Relaxed structures from a DFT study of Rh on Y's site in YOF (R-3m)

They can include metastable forms and reference structures, such as a clean host or a free molecule. Learned potentials proposed many of the starting structures, and made any amorphous part.

A periodic cell (F22O22RhY21, charge -3, atomic moments summing to 1 μB), relaxed in r2SCAN with forces of up to 0.11 eV/Å left:
66
Lattice="7.5924 -6.5752 0 -7.5924 -2.1917 6.2998 -1.8981 -7.6711 -6.2998" pbc="T T T"
F 0.078 -8.812 -5.68
Y 1.902 -9.853 -4.556
Y 3.771 -13.136 -4.532
Y -1.876 -9.843 -4.547
O -1.965 -7.646 -4.412
O 0.049 -11.002 -4.053
O 3.825 -10.936 -4.03
Rh -1.058 -8.152 -2.386
O 0.004 -13.153 -2.286
O -1.964 -10.053 -2.336
O 1.971 -9.911 -2.334
O 5.688 -9.819 -2.302
O -3.976 -6.478 -2.349
O 0.157 -6.436 -2.291
Y 0.004 -10.889 -1.774
Y 1.852 -7.721 -1.773
Y 3.822 -11.007 -1.736
Y -3.83 -10.941 -1.748
Y -5.657 -7.662 -1.731
Y 5.659 -7.66 -1.724
Y -0.035 -4.375 -1.713
F -5.685 -12.074 -0.71
F -1.905 -12.055 -0.699
F -7.613 -8.77 -0.672
F 3.747 -8.782 -0.698
F -0.014 -2.165 -0.675
F 1.84 -12.029 -0.643
F -3.976 -8.858 -0.623
F 1.935 -5.423 -0.646
F -1.899 -5.279 -0.6
F 0.292 -8.94 -0.463
F -1.907 -14.154 0.642
F 5.582 -7.727 0.628
F -3.767 -10.993 0.674
F -0.063 -11.022 0.729
F -5.74 -7.626 0.705
F 1.932 -7.599 0.709
F -3.87 -4.387 0.706
F 0.036 -4.37 0.715
F 3.827 -4.383 0.675
F -1.888 -7.657 0.82
Y -1.908 -12.049 1.728
Y 3.755 -8.77 1.715
Y -3.782 -8.739 1.684
Y -0.043 -8.736 1.748
Y -5.749 -5.477 1.742
Y -1.905 -5.487 1.7
Y 1.912 -5.481 1.747
Y -7.604 -8.809 1.769
O -5.626 -9.864 2.235
O -1.914 -9.85 2.302
O 1.843 -9.857 2.29
O -7.63 -6.562 2.307
O 0.014 -6.553 2.314
O 3.775 -6.606 2.281
O -3.831 -6.547 2.298
O -1.961 -3.296 2.258
O -3.801 -8.752 4.008
O -0.025 -8.747 4.029
O -5.711 -5.453 4.018
O -1.911 -5.492 4
O -3.849 -2.212 3.973
Y -3.815 -6.579 4.557
Y 0.004 -6.541 4.583
Y -5.722 -3.267 4.564
F -1.91 -7.663 5.606

A periodic cell (F22O22RhY21, charge -3, atomic moments summing to 1 μB), relaxed in r2SCAN:
66
Lattice="7.5924 -6.5752 0 -7.5924 -2.1917 6.2998 -1.8981 -7.6711 -6.2998" pbc="T T T"
F 0.095 -8.835 -5.678
Y 1.925 -9.879 -4.587
Y 3.856 -13.165 -4.523
Y -1.894 -9.929 -4.547
O -1.885 -7.78 -4.384
O 3.794 -10.939 -4.051
O 0.076 -10.982 -4.028
O 1.937 -7.709 -4.043
O -1.898 -10.105 -2.382
Rh -1.894 -6.719 -2.364
O 0.006 -13.165 -2.282
O 1.932 -9.892 -2.332
O 5.688 -9.778 -2.316
O -3.992 -6.535 -2.291
O 0.207 -6.542 -2.306
Y 3.853 -10.997 -1.762
Y -0.069 -4.428 -1.754
Y -3.769 -10.935 -1.741
Y -0.004 -10.923 -1.743
Y -5.69 -7.711 -1.719
Y 1.909 -7.724 -1.745
Y 5.685 -7.655 -1.731
F -5.668 -12.093 -0.712
F -1.89 -12.089 -0.662
F -7.606 -8.789 -0.677
F 3.769 -8.795 -0.694
F 1.942 -5.466 -0.656
F -0.008 -2.208 -0.694
F 1.838 -12.05 -0.645
F -3.961 -8.87 -0.625
F 0.165 -8.863 -0.625
F -1.904 -5.122 -0.445
F -1.882 -14.207 0.641
F 5.61 -7.752 0.637
F -3.763 -10.999 0.674
F -0.042 -10.982 0.701
F -5.727 -7.65 0.711
F 1.92 -7.648 0.7
F -3.916 -4.381 0.716
F 0.096 -4.399 0.734
F 3.831 -4.42 0.679
F -1.907 -7.639 0.815
Y -1.898 -12.088 1.748
Y -3.784 -8.76 1.688
Y -0.046 -8.757 1.68
Y 3.771 -8.795 1.724
Y -5.722 -5.47 1.738
Y -7.626 -8.78 1.771
Y -1.906 -5.512 1.762
Y 1.934 -5.49 1.752
O -1.913 -9.86 2.28
O 1.84 -9.857 2.29
O -3.827 -6.565 2.315
O 0.022 -6.576 2.307
O 3.798 -6.624 2.287
O -7.58 -6.538 2.27
O -1.957 -3.322 2.27
O -3.787 -8.764 4.011
O -0.018 -8.764 4.008
O -5.702 -5.481 4.015
O -1.889 -5.512 4.032
O -3.84 -2.233 3.983
Y -3.815 -6.584 4.574
Y 0.014 -6.575 4.572
Y -5.72 -3.308 4.565
F -1.888 -7.683 5.631
